1. TiAl2 in Cmmm, #65, +1.5% (001) biaxial strain: PBE volume 16.3 Å³/atom; vs observed: unstrained TiAl2 (Cmmm): volume = 16.09 Å³/atom (diffraction)
2. TiWO5 in Pmn21: MACE-MPA-0 (machine-learned potential) (remark: without LO-TO splitting) highest zone-center phonon frequency 880 cm-1